Computed values

[EV93] Sn5S6Se4, As-for-S substitution (As_S) (site 2 of 3) in a sheet, 1 out of 12 (remark: doubtful): M_tot per cell = 0.333 μ_B, highest spin magnetic moment among all atomic sites = 0.065 μ_B
[PBEsol] orthorhombic Li9Si2Ge in Immm: enthalpy of formation = -0.25 eV atom⁻¹
[PBEsol] tetragonal Ir4LaB4 in P4_2/n: volume per atom = 12.9 A^3/atom; vs experiment: volume = 12.99 Å³/atom (diffraction)
[r²SCAN] monoclinic Ga8Ru3Y3 in C2/m, Pt-for-Ru substitution (Pt_Ru) (4-fold site), 1 out of 6: unit-cell edge length a = 13.15 Å, b lattice parameter = 9.682 Å, c-axis length = 4.168 Å, ⟨d⟩ from the doped site to its 4 NNs = 2.597 Å, volume change per atom = -0.068 %
[optPBE-vdW] monoclinic In3PSb2 (010) surface in Cm, 20.1 Å thick: electron affinity χ = 4.46 eV
[HSE06] Cd2HgTe3 in Cc, (010) surface, 6.9 Å film: surface energy σ = 0.20 J m⁻²
[MACE-MPA-0 (machine-learned potential)] monoclinic AlTi4Sb (110) surface in C2/m, 13.6 Å thick: surface energy σ = 1.68 J m⁻²
[PBEsol+SOC] BaH4P2O8 in Pccn, neutral H vacancy (site 2 of 2), 60-atom cell: M_tot per cell = 1.001 μ_B, highest spin magnetic moment among all atomic sites = 0.453 μ_B, maximum magnitude of the site-projected orbital moment = 0.003 μ_B